At the PET-OMat-S (machine-learned potential) level, Fe2Mn2Sc4Si3Ge (No. 6) (4 + 4 superlattice) shows a volume of 15.6 Å³/atom.
At the r2SCAN+D3(BJ) level, NbS2 (P63/mmc) shows a volume of 19.1 Å³/atom.
Measurements on AlAs (F-43m) find a volume of 22.67 Å³/atom (diffraction). At the DFT (PBEsol) level, NiAs-type AlAs (P63/mmc) shows a volume of 18.1 Å³/atom.
At the DFT (PBEsol) level, AlCu2Nb (No. 123) shows a volume of 13.6 Å³/atom.
At the MACE-MPA-0 (machine-learned potential) level, Pd2AgZn (P4/mmm) shows a volume of 15.6 Å³/atom.
At the PET-OMat-S (machine-learned potential) level, GaAlPt2Rh (No. 65) (2 + 2 superlattice) shows a volume of 15.0 Å³/atom.
At the PET-OMat-S (machine-learned potential) level, ScLuNAs (No. 11) (2 + 2 superlattice) shows a volume of 16.7 Å³/atom.
At the SevenNet-0 (machine-learned potential) level, Eu2HFCl2 (No. 11) (2 + 2 superlattice) shows a volume of 19.4 Å³/atom.